Crystal	Symmetry	Case	Functional	Remark	Result	observed
ditantalum silicide	I4/mcm, No. 140	-1.2% strain applied along the [100] axis	DFT (LDA)	-	N(E) within ~0.2 eV of E_F 0.568 states/eV per atom	-
Ga4Se3S2	C2/m	-	DFT-HSE06	-	N(E) within ~0.2 eV of E_F 0.170 states/eV per atom	-
molybdenum mononitride	P63/mmc, No. 194	+2.4% biaxial strain in (10-10), no Poisson relaxation	rev-vdW-DF2	-	N(E) within ~0.2 eV of E_F 0.420 states/eV per atom	-
TiWGe2Si2	F222, No. 22	-	DFT-HSE06	-	N(E) within ~0.2 eV of E_F 0.212 states/eV per atom	-
Mg3Y3PdSi2	P-62m, No. 189	-	DFT-PBEsol	doubtful: the average over energy may be far from the value at the Fermi level itself, and can even change the other way	N(E) within ~0.2 eV of E_F 0.415 states/eV per atom	-
Ag3In2	P-3m1	-	WC	-	N(E) within ~0.2 eV of E_F 0.267 states/eV per atom	-
MgScInSi	Pmmm, No. 47	-	DFT-PBEsol	-	N(E) within ~0.2 eV of E_F 0.481 states/eV per atom; mean magnitude of the group velocity on the Fermi surface 5.837 10⁵ m/s; G_H 36.93 GPa; VRH Young's modulus 94.56 GPa; direction-averaged Drude plasma frequency 5.916 eV; orientation-averaged ρλ product 10.66 10⁻¹⁶ Ω m²	-
AgCuPS4	I-4, No. 82	-1.5% biaxial strain parallel to (001)	DFT-r2SCAN	-	N(E) within ~0.2 eV of E_F 0.706 states/eV per atom; strain energy 1.198 meV atom⁻¹; ⟨σ_∥⟩ (tension positive) -0.526 GPa	-
VRu2Si	P4/mmm, No. 123	-	rev-vdW-DF2	-	N(E) within ~0.2 eV of E_F 0.707 states/eV per atom; mean magnitude of the group velocity on the Fermi surface 3.611 10⁵ m/s	-
ScRu2GeP	I4mm, No. 107	cell parameters taken from LaRu2GeP	DFT-r2SCAN	-	N(E) within ~0.2 eV of E_F 0.390 states/eV per atom	-
PdZnIn4	P4/mmm	-	DFT-HSE06	-	N(E) within ~0.2 eV of E_F 0.344 states/eV per atom	-
GeSiCSn	P3m1, No. 156	5 GPa	DFT-r2SCAN	-	N(E) within ~0.2 eV of E_F 0.031 states/eV per atom	-
La2Pd2GeAs	P-6m2	-	BEEF-vdW	-	N(E) within ~0.2 eV of E_F 0.618 states/eV per atom	-
CaYSeS	R3m, No. 160	shear strain of +3.6% between the [0001] and [1-100] directions	DFT-PBEsol	-	N(E) within ~0.2 eV of E_F 0.344 states/eV per atom; mean magnitude of the group velocity on the Fermi surface 6.329 10⁵ m/s; strain energy 5.937 meV atom⁻¹; shear component of the stress tensor 2.381 GPa	-
Y2SiTe	I41/amd, No. 141	cell parameters taken from Y2SiSe	SCAN+rVV10	-	N(E) within ~0.2 eV of E_F 0.161 states/eV per atom	-
ScZrSnN	P-6m2, No. 187	cell parameters taken from ScTiSnN	DFT-HSE06	-	N(E) within ~0.2 eV of E_F 0.230 states/eV per atom	-
Hf2Ge	I4/mcm, No. 140	+0.5% strain applied along the [110] axis	DFT-HSE06	-	N(E) within ~0.2 eV of E_F 0.340 states/eV per atom; strain energy 0.247 meV atom⁻¹; σ (uniaxial, tension positive) 1.048 GPa	-
Mn3Pt	Pm-3m, No. 221	-	DFT-HSE06	-	N(E) within ~0.2 eV of E_F 0.218 states/eV per atom; spin polarization near the Fermi level -6.29 %; maximum site-projected spin moment 3.806 μB	ordered moment = 3 μB (for Mn, give or take 0.3, at 77 K, by neutron diffraction, on a powder)
LaAg2GeSi	I4mm, No. 107	+2.4% biaxial strain parallel to (001)	DFT-r2SCAN	-	N(E) within ~0.2 eV of E_F 0.272 states/eV per atom; strain energy 10.41 meV atom⁻¹; ⟨σ_∥⟩ (tension positive) 3.172 GPa	-
VPt2Al	Fm-3m, No. 225	-	DFT (LDA)	-	N(E) within ~0.2 eV of E_F 1.224 states/eV per atom; mean magnitude of the group velocity on the Fermi surface 2.577 10⁵ m/s; spin polarization near the Fermi level 48.13 %; maximum site-projected spin moment 1.307 μB	-
ordered WSi0.5Ge0.5	P2/m, No. 10	cell parameters taken from Ti2SiGe	DFT-PBEsol	doubtful: a control may not isolate what it is meant to, or may not be quite as described	N(E) within ~0.2 eV of E_F 0.807 states/eV per atom; mean magnitude of the group velocity on the Fermi surface 4.520 10⁵ m/s; direction-averaged Drude plasma frequency 6.271 eV; orientation-averaged ρλ product 7.024 10⁻¹⁶ Ω m²	-
NbWSSe3	P3m1, No. 156	-	r2SCAN+rVV10	-	N(E) within ~0.2 eV of E_F 0.503 states/eV per atom	-
TaNbMoP3	R3, No. 146	-	DFT (LDA)	-	N(E) within ~0.2 eV of E_F 0.439 states/eV per atom	-
TiRuW2N4	Pmm2	on the lattice of TiNbW2N4	optPBE-vdW	-	N(E) within ~0.2 eV of E_F 0.524 states/eV per atom	-